Volume, by material and method

### BaAl4S7 (Pmn21)
| source | value | notes |
|---|---|---|
| hybrid DFT (HSE06) | 23.13 Å³/atom | calculated |
| DFT (r2SCAN) | 23.01 Å³/atom | calculated |
| r²SCANh | 22.95 Å³/atom | calculated |
| measured | 22.61 Å³/atom | 293 K, diffraction |

### Zr2CS MAX phase (P63/mmc)
| source | value | notes |
|---|---|---|
| PET-OMat-S (machine-learned potential) | 15.52 Å³/atom | calculated |
| DFT (PBE) | 15.49 Å³/atom | calculated |
| DFT (PBEsol) | 15.03 Å³/atom | calculated |
| measured | 15.12 Å³/atom | diffraction |

### C3H8INO2 (P21/c)
| source | value | notes |
|---|---|---|
| r²SCAN+rVV10 | 11.43 Å³/atom | calculated |
| measured | 11.74 Å³/atom | 100 K, diffraction |

### Sb2(SO4)3 (P21/c)
| source | value | notes |
|---|---|---|
| DFT (r2SCAN) | 13.38 Å³/atom | calculated |
| measured | 12.96 Å³/atom | diffraction |

### Ag7TaS6 (Pc)
| source | value | notes |
|---|---|---|
| r²SCANh | 21.47 Å³/atom | calculated |
| DFT (r2SCAN) | 21.39 Å³/atom | calculated |
| measured | 20.77 Å³/atom | diffraction |

### C9H8BrN3O (P-1)
| source | value | notes |
|---|---|---|
| r²SCAN+rVV10 | 10.31 Å³/atom | calculated |
| measured | 10.91 Å³/atom | 150 K, diffraction |

### CsK2AuO2 (Pnma)
| source | value | notes |
|---|---|---|
| DFT (r2SCAN) | 23.79 Å³/atom | calculated |
| measured | 23.91 Å³/atom | diffraction |

### Li2NbF6 (P-31m)
| source | value | notes |
|---|---|---|
| hybrid DFT (HSE06) | 10.93 Å³/atom | calculated |
| DFT (r2SCAN) | 10.75 Å³/atom | calculated |
| DFT (PBE) | 11.45 Å³/atom | calculated |
| measured | 10.95 Å³/atom | diffraction |

### alumohydrocalcite (CaAl2(CO3)2(OH)4·4H2O)
| source | value | notes |
|---|---|---|
| r²SCAN+rVV10 | 8.19 Å³/atom | calculated |
| measured | 8.67 Å³/atom | diffraction |

### SrAuSn (Pnma)
| source | value | notes |
|---|---|---|
| DFT (r2SCAN) | 26.49 Å³/atom | calculated |
| measured | 25.91 Å³/atom | diffraction |

### hilgardite-1A (Ca2B5O9Cl·H2O) (P1)
| source | value | notes |
|---|---|---|
| DFT (r2SCAN) | 10.27 Å³/atom | calculated |
| measured | 10.24 Å³/atom | 297 K, diffraction |

### C24H12B2N4O4 (P-1)
| source | value | notes |
|---|---|---|
| r²SCAN+rVV10 | 10.54 Å³/atom | calculated |
| measured | 11.24 Å³/atom | 173 K, diffraction |